formula	symmetry	case	theory	remark	result	measured
Mn3Co4Al	Cmcm	-	PET-OMat-S (machine-learned potential)	-	transverse speed of sound in a polycrystal 3.524 km/s; elastic Debye temperature 519.1 K	-
orthorhombic Na₃ClI₂	Imm2	-	HSE06	doubtful: it includes the strain energy of another functional's geometry	formation energy -1.55 eV per atom	-
Nb3W4Mo	P4/mmm	-1% uniaxial strain along [110]	PET-OMat-S (machine-learned potential)	-	volume 16.8 Å³ per atom	-
orthorhombic IrF₄ (iridium fluoride)	Fdd2	+1% biaxial strain in the (100) plane	r2SCAN	-	net magnetic moment 0.20 μB per atom	-
trigonal W₂CrSe₄Te₂	P3m1	at 6 GPa	GW (G₀W₀@r2SCAN)	-	computed band gap 0.71 eV	-
orthorhombic V₃Ni₂GeSi₄	Amm2	-	r2SCAN	-	density 6.048 g/cm³; mean distance to the nearest neighbour 2.454 Å; lattice constant a 3.408 Å; lattice constant b 3.491 Å; lattice constant c 21.01 Å; mean distance from the V site to its first shell of neighbours 2.585 Å	-
monoclinic MgAgInTe₃ (magnesium silver indium telluride)	Cm	-	r2SCAN	-	volume 34.0 Å³ per atom	-
monoclinic Rb₂Ga₂As₂O	C2/m	-	revM11	-	computed band gap 6.01 eV	-
LiCu2F6	P321	-	TPSS	doubtful: it includes the strain energy of another functional's geometry	formation energy -1.73 eV per atom	-
monoclinic Ba-Ni-Au compound Ba₄NiAu	C2/m	-	HSE06	-	lowest optical phonon at the zone centre (negative if imaginary) 36.70 cm⁻¹	-
C9H5F3MoO3	P1	at 8 GPa	PET-OMat-S+D3(BJ) (machine-learned potential)	-	lowest optical phonon at the zone centre (negative if imaginary) 64.35 cm⁻¹	-
coesite (SiO₂)	-	-1% biaxial strain in the (100) plane	mBJ	-	mean electron effective mass 0.53 electron masses	SiO2 (amorphous): electron mass 0.5 m_e (film, tunnelling effective mass, thermally grown thin oxide, Fowler-Nordheim tunnelling)
orthorhombic Fe₃Tl₂B₂ (iron thallium boride)	Cmmm	-	SCAN+rVV10	-	density of states within about 0.2 eV of the Fermi level 0.457 states/eV per atom; spin polarisation near the Fermi level -28.68 %; largest spin moment on one atom 2.997 μB	-
Hg2Zn2SeTe3	P3m1	-	SevenNet-0+D3(BJ) (machine-learned potential)	-	elastic constant C44 8.66 GPa; Poisson's ratio (Hill average) 0.401; longitudinal speed of sound in a polycrystal 2.945 km/s; transverse speed of sound in a polycrystal 1.196 km/s; elastic Debye temperature 129.5 K	-
stannite Cu₂ZnSiS₄	-	-	PET-OMat-S (machine-learned potential)	-	volume 18.3 Å³ per atom	Cu2ZnSiS4 (Pmn21): volume 18.26 Å³/atom (296 K, diffraction)
orthorhombic InSbSTe₂	Imm2	-	r2SCAN	doubtful: it includes the strain energy of another functional's geometry	formation energy -0.12 eV per atom	-
orthorhombic AlO (aluminum oxide)	Imm2	-3% biaxial strain in the (010) plane	LAK	doubtful	hole mass (harmonic mean over directions) 1.292 m_e	-
tetragonal Ti-Cu-Al compound Ti₃Cu₂Al	P4/mmm	-	PET-OMat-S (machine-learned potential)	without LO-TO splitting	highest zone-center phonon frequency 314 cm⁻¹	-
tetragonal Pt-Ag compound PtAg₃	I4/mmm	on the lattice of PtZn3	OFR2	-	density of states within about 0.2 eV of the Fermi level 0.282 states/eV per atom; mean Fermi velocity 9.529 10⁵ m/s	-
tetragonal Cu-Al compound Cu₂Al₃	I4/mmm	-	r2SCAN+rVV10	-	volume 13.7 Å³ per atom	-
monoclinic C₂H₈ZnN₂O₄Te₂	P2₁/c	at 8 GPa	HSE06	-	computed smallest direct gap 2.887 eV	-
orthorhombic BaNb₂O₆ (barium niobium oxide)	Pmma	+2.4% biaxial strain in the (001) plane	LDA	-	computed smallest direct gap 2.324 eV	unstrained BaNb2O6 (C2221): band gap 3.84 eV (powder, diffuse reflectance)
monoclinic SbP	C2/m	at 1 GPa	r2SCAN	-	volume 26.9 Å³ per atom	-
orthorhombic Bi₂SbTe₄	Imma	-	HSE06	-	density of states within about 0.4 eV of the Fermi level 0.332 states/eV per atom	-
rhombohedral Hf-Mn-Ga compound Hf₂Mn₃Ga	R3̄m	at 5 GPa	TM	-	density of states within about 0.2 eV of the Fermi level 0.846 states/eV per atom	-
tetragonal Ta-Nb-Mn-Ni compound TaNbMn₂Ni₄	P4/mmm	-	PBEsol	-	net magnetic moment 0.57 μB per atom	-
rhombohedral NiB₄ (nickel boride)	R3̄m	+0.8% biaxial strain in the (0001) plane	OFR2	-	density of states within about 0.2 eV of the Fermi level 0.177 states/eV per atom; energy relative to the unstrained cell 1.114 meV/atom; mean in-plane stress, positive in tension 3.249 GPa	-
hexagonal-diamond Ge	P6₃/mmc	+3% shear strain between [0001] and [1-100]	PBEsol	-	energy relative to the unstrained cell 2.382 meV/atom; shear stress 1.125 GPa	-
monoclinic HfZrV₂Se₈ (hafnium zirconium vanadium selenide)	P2/m	at 3 GPa	rev-vdW-DF2	-	density of states within about 0.4 eV of the Fermi level 0.513 states/eV per atom; spin polarisation near the Fermi level 47.89 %; largest spin moment on one atom 1.147 μB	-
tetragonal Sc-Ti-Ni compound ScTiNi₂	P4/mmm	-	RPA@r2SCAN	doubtful: it includes the strain energy of another functional's geometry	formation energy -0.40 eV per atom	-
monoclinic Ag₂CdGeS₃Te	Cm	-	r2SCAN	-	formation energy -0.36 eV per atom	-
cubic MgMnF₆ (magnesium manganese fluoride)	Fm3̄m	spins up-up-down-down	HSE12	-	computed band gap 5.89 eV	-